First-principles data

TaV3Ga2C2 (P3m1, trigonal), Fe_V defect (site 1 of 3), 16.7% Fe doping | PBEsol+SOC (remark: doubtful) | net μ_spin per cell: 1.66 Bohr magnetons
Y2Sc4O9 (Cm, monoclinic), S_O defect (site 7 of 9), 3.7% S doping | LDA | calculated largest spacing between adjacent energy levels near the Fermi level: 2.675 eV | calculated E_gap (HOMO-LUMO): 2.675 eV
Sn6GaGe8C3 (Cm, monoclinic), near configuration | LDA | average DOS within approximately ±0.4 eV of the Fermi level: 0.130 states/eV per atom
strontium aluminum niobate (Sr2AlNbO6) (Fm-3m, cubic), Ru_Al defect, substituted fraction x = 1/4 | r2SCAN | net μ_spin per cell: 1 Bohr magnetons | maximum local spin moment: 0.692 Bohr magnetons
Sc3IrGa2Al3 (P-62m, hexagonal) | PBEsol | ΔHf: -0.8 eV atom⁻¹
MgLa2MnO6 (R-3, rhombohedral), (11-20) slab, film thickness 5.5 Å | r2SCAN | ionisation energy: 5.8 eV
Ta4Nb (I4/m, tetragonal) | PBEsol | volume: 18 Å3/atom
B20 ruthenium monosilicide | PBE0 | calculated E_gap: 1.4 eV [expt.: band gap 0.26 eV (electrical transport)]